Simulation summary

LDA (VWN) gives rutile RuO$_2$ (+6.75% shear strain between [100] and [001]) a density of states within about 0.2 eV of the Fermi level of 0.599 states/eV per atom.
HSEsol gives FePd5Sb (P4/mmm) (-2.25% uniaxial strain along [110]) a density of states within about 0.4 eV of the Fermi level of 0.207 states/eV per atom and a largest spin moment on one atom of 3.920 μB.
In the lab, InBi (P4/nmm) shows a volume of 29.88 Å³/atom (diffraction). PET-MAD-S 1.6+D3(BJ) (machine-learned potential) gives InBi (P4$_2$/mnm, tetragonal) a volume of 40.0 Å³/atom.
PET-OMAD-S (machine-learned potential) predicts that SrSnS$_2$ (Pmc2$_1$, orthorhombic) has a shear modulus (Hill average) of 20.92 GPa, a Young's modulus (Hill average) of 54.11 GPa, an energy relative to the Amm2 structure of -11.73 meV/atom, a Poisson's ratio (Hill average) of 0.293, a longitudinal speed of sound in a polycrystal of 4.038 km/s and a transverse speed of sound in a polycrystal of 2.183 km/s.
N12 gives Hf$_2$ZrCo$_3$ (P4/mmm, tetragonal) (remark: doubtful) a net moment of 0.22 μB/atom.
DFT-HSE06 gives LiGaGeO$_4$ (I$\bar{4}$, tetragonal) (remark: doubtful) a hole mass (harmonic mean over directions) of 4.938 m_e.
DFT-PBEsol gives Sc$_2$BC$_2$ (I4/mmm, tetragonal) (+1.5% biaxial strain in the (001) plane) a strain normal to the (001) plane of -0.249 %.
DFT-r2SCAN predicts that SrPtF$_6$ (Fm$\bar{3}$m, cubic) (+4.5% biaxial strain in the (001) plane, other dimensions held) has an energy relative to the unstrained cell of 27.46 meV/atom and a mean in-plane stress, positive in tension of 4.473 GPa.